Compound, Space group, Case, Functional, Result, measured
CsLiPt, #129, -, r²SCAN, volumetric mass density 6.88 g/cm³; energy relative to competing phases 202 meV/atom; crystal binding energy relative to isolated atoms 2.87 eV per atom, -
HgCd2I6, #121, -, r²SCAN, V/N 56.7 Å^3/atom, -
LiScTi2O6, #26, -, r²SCAN, volumetric mass density 3.99 g/cm³; crystal binding energy relative to isolated atoms 6.53 eV per atom, -
cubic perovskite CsCaCl3, #221, -, r2SCAN+rVV10, formation energy from the elements -2.69 eV per atom, -
Ba2ThP2, #166, -, isotropic Eliashberg theory in PBEsol, superconducting critical temperature Tc from the isotropic Eliashberg equations 0.0 K, -
CuAu(SeO3)2, #14, -, r²SCAN, net spin moment 0.00 Bohr magnetons per atom, -
Co4NiPt, #174, -, GGA-PBE, computed band gap 0.00 eV, -
inverse spinel NiCo2O4, #74, -, r²SCAN, formation energy from the elements -1.29 eV per atom, -
ZnCoTe2O6, #4, -, r2SCAN+U, V/N 14.6 Å^3/atom, -
UTc2Sn, #225, -, GGA-PBE, formation energy from the elements -0.05 eV per atom, -
SiCl, #164, -, r2SCAN+rVV10, bulk modulus B0 26 GPa, -
MnGa3O6, P-1, -, GGA-PBE, maximum atomic magnetic moment μ_max 3.22 μ_B; magnetization 0.42 T; FM stabilisation energy against the most favourable competing order 5 meV per magnetic atom, -
AgPtCl6, #148, -, r2SCAN+rVV10, V/N 22.0 Å^3/atom, -
TlTaBr6, #82, -, HSE, computed direct gap Eg^dir 2.88 eV, -
Zr2N, #136, -, r2SCAN+rVV10, volumetric mass density 6.78 g/cm³; crystal binding energy relative to isolated atoms 7.02 eV per atom; density of states at the Fermi level 0.43 per eV per atom, -
Bi2AuO4I, #12, -, optB86b-vdW, V/N 18.8 Å^3/atom, -
V5F12, C2, -, r2SCAN+U, FM stabilisation energy against the most favourable competing order -22 meV per magnetic atom, -
Ni11Fe4S16, #164, -, r²SCAN, formation energy from the elements -0.47 eV per atom, -
ZrPtSn, #189, -, r²SCAN, volumetric mass density 11.25 g/cm³; energy relative to competing phases 265 meV/atom; crystal binding energy relative to isolated atoms 5.77 eV per atom; density of states at the Fermi level 0.24 per eV per atom, -
Cs2Ni3S4, #194, -, r2SCAN+rVV10, bulk modulus B0 31 GPa, -
K4ZnP2, #166, -, HSEsol, V/N 33.4 Å^3/atom, volume = 34.53 Å³/atom (diffraction)
Er2AuCl7, C2, -, vdW-DF3-opt2, V/N 28.4 Å^3/atom, -
Nb2CS2, R-3m, -, r2SCAN+rVV10, V/N 16.0 Å^3/atom, volume = 15.76 Å³/atom (diffraction)
Rb2MnCrO4, I-4, -, r²SCAN, V/N 17.0 Å^3/atom, -
NO2, #1, spin-unpolarized, r2SCAN+rVV10, volumetric mass density 2.01 g/cm³; crystal binding energy relative to isolated atoms 3.64 eV per atom, "NO2 (solid, Im-3): density = 1.979 g/cm³ (78 K)"
YMg2Ga, #63, -, r²SCAN, formation energy from the elements -0.37 eV per atom, -
KCrO2, #122, -, r²SCAN, maximum atomic magnetic moment μ_max 2.33 μ_B; magnetization 0.58 T; FM stabilisation energy against the most favourable competing order 39 meV per magnetic atom, -
Sr2MgPd2, #71, -, r²SCAN, net spin moment 0.00 Bohr magnetons per atom, -
full-Heusler Co2FeAl, -, -, GGA-PBE, maximum atomic magnetic moment μ_max 2.76 μ_B; magnetization 1.26 T; spin polarization ratio at the Fermi energy (absolute value) 83 %; FM stabilisation energy against the most favourable competing order 146 meV per magnetic atom, "saturation magnetisation = 1.23 T (bulk); CoFe0.5Al0.5 (Pm-3m): ordered moment = 2.68 μB (film, 10 nm, for Fe, 300 K, XMCD sum rules)"
NaRh2H7, I4/mmm, -, HISS, band gap calculated with HISS 0.69 eV; offset of the lowest direct gap above the band gap calculated with HISS 0.00 eV, -
Cs2TlTaS4, #121, -, HSE, computed direct gap Eg^dir 3.73 eV, -
AuAlSiTe4, #5, -, r2SCAN+rVV10, net spin moment 0.00 Bohr magnetons per atom, -